K2PdClBr3 [Amm2] | DFT (LDA) | calculated direct gap Eg,dir: 1.016 eV
BaAg2SnS3Se [P1] | AM05 | calculated band gap: 0.41 eV
CrMoRu [Imma] | DFT (PBEsol) | aggregate compressional wave velocity VP: 6.519 km/s | speed of sound (shear waves, polycrystal): 3.409 km/s | Debye temperature from elastic constants: 476.1 K
Zn4Se2STe [Cm] | DFT (PBEsol) | electron effective mass: 0.11 m_e
Au1 Ga1 Y1 [P63/mmc, No. 194] | HSEsol | compression modulus: 101 GPa
lead titanium oxide [P21/m, No. 11], biaxially strained by -3% in the (100) plane | DFT (PBEsol) | volume: 14.6 Å³/atom; vs experiment: unstrained PbTiO3 (P4mm): volume = 12.67 Å³/atom (158 K, diffraction)
Ca1 Cd2 Hg2 S5 [Imm2, No. 44] | DFT (PBEsol) | speed of sound (shear waves, polycrystal): 1.269 km/s | Debye temperature from elastic constants: 145.0 K
Ge1 Hg2 P4 Si1 [I-4, No. 82] | DFT (r2SCAN) | heat of formation: -0.07 eV per atom